We ran r2SCAN meta-GGA on RuCoAg₂Al₆ in No. 156 and found that its elastic stiffness coefficient c33 is 251.2 GPa, its elastic stiffness coefficient c44 is 68.29 GPa, its Poisson's ratio (Voigt–Reuss–Hill average) is 0.265, its isotropic aggregate VP is 6.278 km/s, its aggregate shear-wave velocity VS is 3.551 km/s and its Debye characteristic temperature from elastic data is 468.3 K.

When In3Cu2Co2Sb3 in P3m1 is calculated with GGA-PBEsol, the elastic stiffness coefficient c33 is 127.1 GPa, the elastic stiffness coefficient c44 is 48.61 GPa, the Poisson's ratio (Voigt–Reuss–Hill average) is 0.328, the isotropic aggregate VP is 4.103 km/s, the aggregate shear-wave velocity VS is 2.078 km/s and the Debye characteristic temperature from elastic data is 260.2 K.

We ran GGA-PBEsol on Ga2B2As3Sb in P3m1 and found that its elastic stiffness coefficient c33 is 189.2 GPa, its elastic stiffness coefficient c44 is 36.07 GPa, its Poisson's ratio (Voigt–Reuss–Hill average) is 0.301, its empirically predicted hardness HV is 5.566 GPa, its isotropic aggregate VP is 4.835 km/s and its aggregate shear-wave velocity VS is 2.578 km/s.

When ordered Sr₃Si₀.₅Ge₀.₅O in No. 123 is calculated with HSE06 hybrid DFT, the elastic stiffness coefficient c33 is 107.8 GPa, the elastic stiffness coefficient c44 is 40.98 GPa, the Poisson's ratio (Voigt–Reuss–Hill average) is 0.178, the isotropic aggregate VP is 4.991 km/s, the aggregate shear-wave velocity VS is 3.124 km/s and the Debye characteristic temperature from elastic data is 347.6 K.

When B6P3BiSb2 in P3m1 is calculated with GGA-PBEsol, the elastic stiffness coefficient c33 is 305.2 GPa, the elastic stiffness coefficient c44 is 86.67 GPa, the Poisson's ratio (Voigt–Reuss–Hill average) is 0.194, the isotropic aggregate VP is 6.651 km/s, the aggregate shear-wave velocity VS is 4.098 km/s and the Debye characteristic temperature from elastic data is 545.6 K.

When Ru3Mo3Ni2 in P4mm is calculated with GGA-PBEsol, the elastic stiffness coefficient c33 is 411.6 GPa, the elastic stiffness coefficient c44 is 163.0 GPa, the Poisson's ratio (Voigt–Reuss–Hill average) is 0.297, the isotropic aggregate VP is 6.428 km/s, the aggregate shear-wave velocity VS is 3.456 km/s and the Debye characteristic temperature from elastic data is 484.1 K.

We ran GGA-PBEsol on Hf6N6TeS2 in P-31m and found that its elastic stiffness coefficient c33 is 269.1 GPa, its elastic stiffness coefficient c44 is 95.04 GPa, its Poisson's ratio (Voigt–Reuss–Hill average) is 0.287, its isotropic aggregate VP is 5.239 km/s, its aggregate shear-wave velocity VS is 2.864 km/s and its Debye characteristic temperature from elastic data is 388.0 K.

We ran HSE06 hybrid DFT on BaSrO2 in P4/mmm and found that its elastic stiffness coefficient c33 is 146.7 GPa, its elastic stiffness coefficient c44 is 45.02 GPa, its Poisson's ratio (Voigt–Reuss–Hill average) is 0.266, its isotropic aggregate VP is 5.090 km/s, its aggregate shear-wave velocity VS is 2.875 km/s and its Debye characteristic temperature from elastic data is 355.1 K.

We ran r2SCAN+rVV10 on NbW₂MoS₈ in No. 156 and found that its elastic stiffness coefficient c33 is 51.22 GPa, its elastic stiffness coefficient c44 is 13.62 GPa and its Poisson's ratio (Voigt–Reuss–Hill average) is 0.234.

When unstrained KNi2Se2 (ThCr2Si2-type tetragonal, I4/mmm) is measured, the Debye temperature is 211 K (powder, calorimetric, specific heat). When KNi2Se2 in I4/mmm (on the lattice of KNi2S2) is calculated with GGA-PBEsol, the elastic stiffness coefficient c33 is 86.78 GPa, the elastic stiffness coefficient c44 is 38.59 GPa, the Poisson's ratio (Voigt–Reuss–Hill average) is 0.344, the isotropic aggregate VP is 4.491 km/s, the aggregate shear-wave velocity VS is 2.192 km/s and the Debye characteristic temperature from elastic data is 284.1 K.

We ran vdW-DF-C09 on RbLiTiF₆ in No. 149 and found that its elastic stiffness coefficient c33 is 39.79 GPa, its elastic stiffness coefficient c44 is 16.08 GPa, its Poisson's ratio (Voigt–Reuss–Hill average) is 0.319, its isotropic aggregate VP is 4.068 km/s, its aggregate shear-wave velocity VS is 2.099 km/s and its Debye characteristic temperature from elastic data is 279.0 K.

We ran GGA-PBEsol on Ag2CuSiSe4 in I-42m and found that its elastic stiffness coefficient c33 is 104.9 GPa, its elastic stiffness coefficient c44 is 14.86 GPa, its Poisson's ratio (Voigt–Reuss–Hill average) is 0.417, its isotropic aggregate VP is 3.849 km/s, its aggregate shear-wave velocity VS is 1.451 km/s and its Debye characteristic temperature from elastic data is 172.6 K.

When WCu2Zn in P4/mmm is calculated with r2SCAN meta-GGA, the elastic stiffness coefficient c33 is 212.7 GPa, the elastic stiffness coefficient c44 is 126.7 GPa, the Poisson's ratio (Voigt–Reuss–Hill average) is 0.314, the isotropic aggregate VP is 4.906 km/s, the aggregate shear-wave velocity VS is 2.554 km/s and the Debye characteristic temperature from elastic data is 361.7 K.

We ran r2SCAN meta-GGA on ScTiGeN in No. 164 and found that its elastic stiffness coefficient c33 is 278.4 GPa, its elastic stiffness coefficient c44 is 106.1 GPa, its Poisson's ratio (Voigt–Reuss–Hill average) is 0.256, its isotropic aggregate VP is 6.965 km/s, its aggregate shear-wave velocity VS is 3.990 km/s and its Debye characteristic temperature from elastic data is 547.5 K.

When CSi₃ in No. 115 is calculated with r2SCAN meta-GGA, the elastic stiffness coefficient c33 is 262.3 GPa, the elastic stiffness coefficient c44 is 127.4 GPa, the Poisson's ratio (Voigt–Reuss–Hill average) is 0.205, the empirically predicted hardness HV is 14.66 GPa, the isotropic aggregate VP is 9.811 km/s and the aggregate shear-wave velocity VS is 5.973 km/s.

We ran r2SCAN meta-GGA on HfNi6Ge6 in P6/mmm and found that its elastic stiffness coefficient c33 is 390.2 GPa, its elastic stiffness coefficient c44 is 64.80 GPa, its Poisson's ratio (Voigt–Reuss–Hill average) is 0.316, its isotropic aggregate VP is 5.290 km/s, its aggregate shear-wave velocity VS is 2.742 km/s and its Debye characteristic temperature from elastic data is 386.5 K.

When Cr7Al in I4/mmm is calculated with GGA-PBEsol, the elastic stiffness coefficient c33 is 389.5 GPa, the elastic stiffness coefficient c44 is 109.8 GPa, the Poisson's ratio (Voigt–Reuss–Hill average) is 0.299, the isotropic aggregate VP is 7.564 km/s, the aggregate shear-wave velocity VS is 4.051 km/s and the Debye characteristic temperature from elastic data is 597.3 K.

We ran GGA-PBEsol on Mo₃AlC₂ in No. 194 (cell parameters taken from Mo₃GaC₂) and found that its elastic stiffness coefficient c33 is 387.4 GPa, its elastic stiffness coefficient c44 is 133.4 GPa, its Poisson's ratio (Voigt–Reuss–Hill average) is 0.290, its isotropic aggregate VP is 7.162 km/s, its aggregate shear-wave velocity VS is 3.893 km/s and its Debye characteristic temperature from elastic data is 562.4 K.

We ran r2SCAN meta-GGA on In₂B₂PSb₃ in No. 115 and found that its elastic stiffness coefficient c33 is 125.3 GPa, its elastic stiffness coefficient c44 is 46.27 GPa, its Poisson's ratio (Voigt–Reuss–Hill average) is 0.265, its empirically predicted hardness HV is 6.034 GPa, its isotropic aggregate VP is 4.702 km/s and its aggregate shear-wave velocity VS is 2.659 km/s.

When KIrSe₂ in No. 164 (cell parameters taken from KIrS₂) is calculated with GGA-PBEsol, the elastic stiffness coefficient c33 is 144.6 GPa, the elastic stiffness coefficient c44 is 53.42 GPa, the Poisson's ratio (Voigt–Reuss–Hill average) is 0.335, the isotropic aggregate VP is 4.562 km/s, the aggregate shear-wave velocity VS is 2.273 km/s and the Debye characteristic temperature from elastic data is 280.2 K.

We ran r2SCAN meta-GGA on Y2TeS in P63/mmc and found that its elastic stiffness coefficient c33 is 137.9 GPa, its elastic stiffness coefficient c44 is 67.54 GPa, its Poisson's ratio (Voigt–Reuss–Hill average) is 0.259, its isotropic aggregate VP is 5.013 km/s, its aggregate shear-wave velocity VS is 2.859 km/s and its Debye characteristic temperature from elastic data is 323.9 K.

We ran GGA-PBEsol on Pb₅Bi₂OSe in No. 123 and found that its elastic stiffness coefficient c33 is 106.5 GPa, its elastic stiffness coefficient c44 is 8.51 GPa, its Poisson's ratio (Voigt–Reuss–Hill average) is 0.348, its isotropic aggregate VP is 2.765 km/s, its aggregate shear-wave velocity VS is 1.334 km/s and its Debye characteristic temperature from elastic data is 145.2 K.

When Sc₄IrCu₃ in No. 123 is calculated with r2SCAN meta-GGA, the elastic stiffness coefficient c33 is 153.1 GPa, the elastic stiffness coefficient c44 is 56.63 GPa, the Poisson's ratio (Voigt–Reuss–Hill average) is 0.320, the isotropic aggregate VP is 4.950 km/s, the aggregate shear-wave velocity VS is 2.548 km/s and the Debye characteristic temperature from elastic data is 331.4 K.

When Rh₃Al₃Si in No. 166 is calculated with r2SCAN meta-GGA, the elastic stiffness coefficient c33 is 310.8 GPa, the elastic stiffness coefficient c44 is 61.75 GPa, the Poisson's ratio (Voigt–Reuss–Hill average) is 0.331, the isotropic aggregate VP is 6.392 km/s, the aggregate shear-wave velocity VS is 3.213 km/s and the Debye characteristic temperature from elastic data is 440.7 K.